Computed values

Compound & Space group & System & Functional & Remark & Result & observed \\
\hline
NaCaLaRuO6 & Pc & neutral O vacancy & DFT (r2SCAN) & - & net moment change per monovacancy (ΔM_vac) 2 μ_B & - \\
Ru2CsAs2 & No. 139 & - & DFT (r2SCAN) & - & formation energy -0.50 eV per atom & - \\
Ag16Ge7SiO24 & P1 & - & hybrid DFT (HSE06) & - & formation energy -0.96 eV per atom & - \\
In6TeO12 & No. 148 & - & DFT (r2SCAN) & - & self-trapped hole (STH) level above Ev 1.18 eV; self-trapped hole (STH) binding energy 0.43 eV; O-site self-trapped hole (STH) level above the valence band edge 1.18 eV & - \\
MoS5 & No. 63 & - & rev-vdW-DF2 & - & crystallographic density Dx 3.49 g/cm3; total DOS at the Fermi energy 0.50 per eV per atom & - \\
Ca7Zr4VO16 & Cm & - & DFT (r2SCAN) & - & formation energy -3.38 eV per atom & - \\
Ir3RuLu2 & No. 194 & - & DFT (r2SCAN) & - & calculated Eg 0.00 eV & - \\
ReRh7Se36Cl24 & No. 1 & - & hybrid DFT (HSE06) & - & calculated lowest direct bandgap 1.20 eV & - \\
Ag2CuSr3 & No. 62 & - & r²SCAN+rVV10 & - & formation energy -0.17 eV per atom & - \\
RhAs2 & No. 14 & - & hybrid DFT (HSE06) & - & calculated lowest direct bandgap 0.76 eV; calculated band-gap energy (incl. SOC) 0.70 eV & optical gap 1.15 eV (powder, 298 K, diffuse reflectance), optical gap 1.15 eV (300 K, direct) \\
In2La5 & No. 15 & (201)-oriented surface & DFT (r2SCAN) & - & surface energy γ 0.82 J/m^2 & - \\
ordered Zr2Sn0.125Si0.875 & No. 97 & - & DFT (r2SCAN) & - & cell volume per atom 19.8 Å^3/atom & - \\
pyrochlore Ru2Lu2O7 & - & - & DFT (r2SCAN) & - & G 99 GPa; E-modulus 258 GPa & - \\
Li4Ca3Si2N6 & C2/m & - & a hybrid's calculation of manganese's light (HSE06 ΔSCF on r²SCAN+U's structure, scaled to measurement) & relaxed in a mixed state, so perhaps too high & luminescence energy of divalent manganese 1.599 eV & - \\
beta-SnS & - & Zn interstitial (Zn_i) & the study of a defect (r²SCAN+rVV10, against HSE06's band edges) & - & E_form (mid-gap Fermi level, growth conditions favoring the defect) 1.70 eV; ΔEf of the interstitial (EF at mid-gap, μ of the pure element) 0.75 eV & - \\
Zn2PtHf & No. 225 & - & DFT (r2SCAN) & - & G 42 GPa; E-modulus 117 GPa & - \\